DFT results

r2SCAN+rVV10 gives PbBiTe2Br (space group R3m) an atomic volume of 35 Å3/atom. r²SCAN gives Li2MnTe2 (space group P-42m) an atomic volume of 26 Å3/atom. PBE gives L12 VPt3 (nonmagnetic calculation) an atomic volume of 15 Å3/atom. Measurements on VPt3 (Pm-3m) find a volume of 14.49 Å³/atom (diffraction). r2SCAN+U gives Fe2V4O13 (space group P-1) an atomic volume of 19 Å3/atom. Measurements on Fe2V4O13 (P21/c) find a volume of 14.66 Å³/atom (diffraction). r2SCAN+U gives V(PO4)Cl (space group C2/c) an atomic volume of 14 Å3/atom. r²SCAN predicts that PtGa2WO6 (space group Cmmm) has an atomic volume of 10 Å3/atom. r²SCAN gives Na2IrO4 (space group P2/c) an atomic volume of 15 Å3/atom. r²SCAN gives Pb2WO5 (space group Cc) an atomic volume of 15 Å3/atom. r²SCAN predicts that lautite (CuAsS) has an atomic volume of 19 Å3/atom. Experiment gives CuAsS (Pnma) a volume of 19.37 Å³/atom (diffraction). r²SCAN predicts that LiSrAuC4 (space group C2) has an atomic volume of 18 Å3/atom. HSE06+D3 predicts that H3Br4O2Cl (space group P1) has an atomic volume of 23 Å3/atom. r²SCAN predicts that CsMnAu5Zn2 (space group P1) has an atomic volume of 23 Å3/atom. r²SCAN predicts that Sr2RuH4 (space group I4/mmm) has an atomic volume of 15 Å3/atom. r²SCAN gives Pt6Ge (space group P4/mmm) (no spin) an atomic volume of 16 Å3/atom. r²SCAN predicts that NiMnSnS4 (space group P2/m) has an atomic volume of 19 Å3/atom. r²SCAN gives Co8Ni3Cu3 (space group P4/mmm) an atomic volume of 11 Å3/atom.